formula, space group, case, method, remark, result, measured
trigonal Hf2VS2Se4, #156, -, MS1, -, computed electronic band gap 0.00 eV, -
orthorhombic calcium indium iodide (CaInI3), #63, -, DFT (PBEsol), -, ε∞ (isotropic average) 5.352; orientationally averaged refractive index in the long-wavelength limit 2.313, -
tetragonal silver gallium selenide (AgGaSe2), #84, on the lattice of AuGaSe2, r2SCAN meta-GGA, doubtful: two programs disagree under PBEsol, "⟨dNN⟩ (Ag site, 2-fold coordination) 2.487 Å", -
tetragonal intermetallic LaAg2Al2, #139, +0.75% biaxial strain in the (110) plane, r2SCAN+SOC, -, density of states N(E) averaged over approximately EF ± 0.2 eV 0.573 states/eV per atom; strain energy 0.893 meV atom⁻¹; mean biaxial stress (tension positive) 0.835 GPa, -
monoclinic niobium oxide diiodide (NbOI2), #5, -, r2SCAN+D3(BJ)-ATM, -, enthalpy of formation -1.64 eV/atom, -
monoclinic lithium gallium rhodium oxide (Li2GaRhO4), #10, -, DFT (PBEsol), -, mean atomic volume 9.1 A^3/atom, -
trigonal scandium silver telluride (ScAgTe2), #164, -, r2SCAN meta-GGA, without LO-TO splitting, highest-frequency Γ mode without LO–TO splitting 229 cm^-1, -
monoclinic PbBrI, #11, +2% biaxial strain in the (100) plane, r2SCAN+rVV10, -, mean atomic volume 40.2 A^3/atom, -
rhombohedral Sn4S7Se, #160, -, DFT-LDA, -, computed direct band gap 0.816 eV, -
L21 ZrRu2Sn, -, -, r2SCAN meta-GGA, without LO-TO splitting, highest-frequency Γ mode without LO–TO splitting 215 cm^-1, -
rock-salt indium arsenide, #225, -1.5% uniaxial strain along [110], HISS, without LO-TO splitting, highest-frequency Γ mode without LO–TO splitting 115 cm^-1, "unstrained InAs (F-43m): highest zone-centre phonon 217 cm⁻¹ (at room temperature, by Raman scattering)"
trigonal scandium zirconium nitride (ScZr2N3), #164, -, RPA@r2SCAN, doubtful: it includes the strain energy of another functional's geometry, enthalpy of formation -1.94 eV/atom, -